First-principles data

crystal & space group & case & method & remark & result & experiment \\
\hline
ZrTa5C6 & P-3m1 & - & DFT-PBE & - & average volume per atom 11.5 Å^3/atom & - \\
BaCaNI & #25 & - & DFT-PBEsol & - & lattice parameter a 3.958 Å; unit-cell parameter b 4.202 Å; cell length c 7.805 Å; density ρ 4.072 g/cm3; avg. NN distance r$_{NN}$ 2.576 Å; shortest center-to-vertex distance in the N coordination polyhedron 2.309 Å & - \\
hexagonal K$_3$Sb & - & at 2 GPa & DFT (r2SCAN) & - & computed E$_g$ (direct) 1.033 eV & K3Sb (hexagonal, Na3As type, P63/mmc): band gap 1.1 eV (n-type) \\
cadmium zinc selenide CdZn$_2$Se$_3$ & #156 & - & PET-OMAD-S (machine-learned potential) & - & average volume per atom 24.2 Å^3/atom & - \\
intermetallic SrHfCu$_{10}$ & #191 & - & DFT (LDA) & - & G$_H$ 56.96 GPa; Hill-averaged Young's modulus 151.4 GPa; C11 222.1 GPa; C12 108.4 GPa; C13 106.5 GPa; C33 246.1 GPa & - \\
gallium arsenide Ga$_6$As & #166 & - & BLYP & - & average volume per atom 26.5 Å^3/atom & - \\
tantalum tungsten titanium nitride TaWTiN$_3$ & #190 & - & DFT-PBEsol & - & density ρ 11.96 g/cm3; avg. NN distance r$_{NN}$ 2.044 Å; lattice parameter a 5.090 Å; cell length c 5.626 Å & - \\
vanadium tungsten silicide VW$_4$Si$_{10}$ & #139 & at 2 GPa & DFT-PBE & - & near-Fermi-level density of states (DOS, window half-width ≈ 0.4 eV) 0.211 states/eV per atom & - \\
Si$_8$C$_7$Ge & #6 & +2% biaxial strain parallel to (100) & PET-OMat-S (machine-learned potential) & - & average volume per atom 11.9 Å^3/atom & - \\
PtSn2 & P-3m1 & - & PBE+D3(BJ) & - & density ρ 10.58 g/cm3; avg. NN distance r$_{NN}$ 2.715 Å; lattice parameter a 3.662 Å; cell length c 5.842 Å; average Sn-site bond length (3 nearest neighbors) 2.715 Å & - \\
Mn$_2$SSe & #21 & [001]–[100] shear strain: +2.25% & DFT-PBE & - & avg. NN distance r$_{NN}$ 2.411 Å; shortest center-to-vertex distance in the Mn coordination polyhedron 2.379 Å; largest Mn–ligand distance in the first coordination shell 2.510 Å & - \\
intermetallic Ag$_3$In & #164 & +1.2% biaxial strain parallel to (0001) & LAK & - & average volume per atom 21.3 Å^3/atom & unstrained Ag3In (Pm-3m): volume 17.79 Å³/atom (diffraction) \\
niobium tungsten molybdenum selenide NbWMo$_2$Se$_8$ & #25 & - & rev-vdW-DF2 & - & min. optical phonon freq. at Γ (imag. as negative) 21.71 1/cm & - \\
Si6Ge3CSn2 & P1 & +3% biaxial strain in the (010) plane, other dimensions held & PET-MAD-S 1.6 (machine-learned potential) & - & E$_{strain}$ 21.74 meV/atom; direction-averaged in-plane stress σ$_{ip}$ (positive for tension) 5.243 GPa & - \\
FeZn3C4 & Immm & - & DFT-PBE & - & average volume per atom 10.2 Å^3/atom & - \\
SnZnSSe & - & sheet & DFT-PBEsol & - & computed E$_{gap}$ 0.17 eV & - \\
SiGe & #44 & [100] axis strained uniaxially by -1.6% & DFT-PBEsol & doubtful: the gap is so narrow that the bands may be inverted & m$_h$* (harmonic average over directions) 0.146 m0 & - \\
L12 CuNi$_3$ & - & - & SevenNet-0 (machine-learned potential) & - & aggregate compressional wave velocity V$_P$ 5.426 km s⁻¹; isotropic aggregate V$_S$ 2.638 km s⁻¹; Debye temperature from elastic wave velocities 396.9 K & - \\
intermetallic PtAu & #123 & -1% biaxial strain parallel to (110) & EAM (force field) & - & average volume per atom 16.9 Å^3/atom & - \\
Sn$_3$SiGe$_2$ & #44 & under biaxial strain of +2% in the (001) plane, other dimensions fixed & DFT-PBEsol & - & E$_{strain}$ 7.667 meV/atom; direction-averaged in-plane stress σ$_{ip}$ (positive for tension) 2.258 GPa & - \\
Zr$_6$BSnSi & #189 & - & DFT-PBEsol & - & density ρ 6.769 g/cm3; avg. NN distance r$_{NN}$ 2.710 Å; lattice parameter a 7.421 Å; cell length c 7.252 Å & - \\
barium aluminum tantalum oxide Ba$_2$AlTaO$_6$ & #225 & input structure in space group R$\bar{3}$ & r2SCAN+D3(BJ) & - & total energy with respect to the Fm$\bar{3}$m structure 0.01 meV/atom; Hill-averaged Poisson ratio 0.250; aggregate compressional wave velocity V$_P$ 6.549 km s⁻¹; isotropic aggregate V$_S$ 3.782 km s⁻¹; Debye temperature from elastic wave velocities 537.7 K & - \\
AsBrNi2 & No. 187 & under 5 GPa pressure & WC & - & average volume per atom 14.9 Å^3/atom & - \\
14H-SiC & #156 & - & SCAN & doubtful: it includes the strain energy of another functional's geometry & ΔE$_f$ -0.34 eV/atom & SiC (phase not stated): formation enthalpy -62.76 kJ/mol (298 K) \\
SnSiO$_4$ & #47 & at 5 GPa & MACE-MPA-0 (machine-learned potential) & - & average volume per atom 10.2 Å^3/atom & - \\
Cu3Fe & Fm-3m & on the lattice of Ni3Fe & DFT (r2SCAN) & - & near-Fermi-level density of states (DOS, window half-width ≈ 0.2 eV) 0.471 states/eV per atom; mean magnitude of the group velocity on the Fermi surface 5.352 10⁵ m/s; spin polarisation of the electronic states near the Fermi level -43.20 %; largest atomic spin magnetic moment 2.986 Bohr magnetons & - \\
titanium vanadium oxide Ti$_3$VO$_8$ & #8 & under biaxial strain of -3% in the (001) plane, other dimensions fixed & DFT (LDA) & - & magnetization M 0.08 μB/atom & - \\
indium aluminum antimonide InAlSb$_2$ & #8 & -0.75% biaxial strain parallel to (010) & HSE06@PBE & - & computed E$_g$ (direct) 1.074 eV & - \\
CuAlAsBr & #160 & - & PBE+D3 & - & ΔE$_f$ -0.11 eV/atom & - \\
hafnium titanium selenide Hf$_3$TiSe$_8$ & - & ultrathin sheet, uniaxial ΔL/L$_0$ = -0.5% along the in-plane direction orthogonal to a shortest lattice vector & GLLB-SC & - & m$_h$* (harmonic average over directions) 0.192 m0 & - \\
B20 FeSi & - & +2% biaxial strain parallel to (111) & DFT (r2SCAN) & - & lattice parameter a 4.449 Å; density ρ 6.333 g/cm3; avg. NN distance r$_{NN}$ 2.275 Å; shortest center-to-vertex distance in the Fe coordination polyhedron 2.243 Å; largest Fe–ligand distance in the first coordination shell 2.755 Å; strain perpendicular to the (111) plane -0.982 % & unstrained FeSi (B20 cubic chiral, P213): a = 4.486 Å (single crystal, 300 K, single-crystal X-ray diffraction); unstrained FeSi (P213): density 6.1 g/cm³ \\
niobium oxide Nb$_2$O$_5$ & #10 & [010] axis strained uniaxially by -1% & DFT-PBEsol & - & m$_h$* (harmonic average over directions) 1.854 m0; E$_{strain}$ 1.846 meV/atom; σ$_{uniaxial}$ (tensile > 0) -3.994 GPa & - \\